Computed values

## Li3Co2NiO6 (C2/m), -0.8% biaxial strain in the (001) plane
DFT (PBEsol) results
remark: doubtful
density of states within about 0.4 eV of the Fermi energy: 0.429 states/eV per atom

## Mo2Re2S5Se3 (Pm), +3% shear strain between [010] and [001]
PBE+D3(BJ) results
remark: doubtful: the cells may differ in a second way, such as a distortion that only some of them made, so their differences needn't come from the stated change
density of states within about 0.4 eV of the Fermi energy: 0.454 states/eV per atom
strain-induced change in total energy: 1.800 meV per atom

## NdSb (I4/mmm), +4.5% shear strain between [100] and [001]
DFT (PBEsol) results
density of states within about 0.4 eV of the Fermi energy: 2.782 states/eV per atom
maximum site-projected spin moment: 3.006 μB
strain-induced change in total energy: 2.646 meV per atom
tangential stress: 0.602 GPa
experimental value: unstrained NdSb (antiferromagnetic phase of rock salt structure, Fm-3m): ordered moment 2.9 μB (for Nd)

## SiFe2Al (Fm-3m)
DFT (PBEsol) results
remark: doubtful
density of states within about 0.4 eV of the Fermi energy: 0.657 states/eV per atom